Calculated properties

formula & space group & method & result & experimental value \\
\hline
cyanospinel potassium cadmium cyanide & - & revPBE & average volume per atom 27 Å³ per atom & volume 24.06 Å³/atom (diffraction) \\
InBr & Cmcm & HSEsol & average volume per atom 31 Å³ per atom & volume 32.67 Å³/atom (diffraction) \\
zircon-type lutetium(III) phosphate & #141 & r2SCAN+rVV10 & formation enthalpy -3.3 eV atom⁻¹ & formation enthalpy -1956 kJ/mol, or -3.378 eV/atom (powder, 298.15 K, oxide-melt solution calorimetry) \\
thiospinel CuRh₂S₄ & - & vdW-DF3-opt2 & average volume per atom 17 Å³ per atom & volume 16.76 Å³/atom (diffraction) \\
Tm₂S₃ (dithulium trisulfide) & #206 & PBEsol & formation enthalpy -2.1 eV atom⁻¹ & - \\
1T-titanium(IV) selenide & - & optB88-vdW & average volume per atom 22 Å³ per atom & volume 21.80 Å³/atom (diffraction) \\
TaCl₄ (tantalum(IV) chloride) & #12 & SCAN & formation enthalpy -1.5 eV atom⁻¹ & formation enthalpy -705 kJ/mol (monoclinic, 298 K) \\
Zn₃P₂S₈ & #118 & RPBE & average volume per atom 23 Å³ per atom & volume 21.31 Å³/atom (diffraction) \\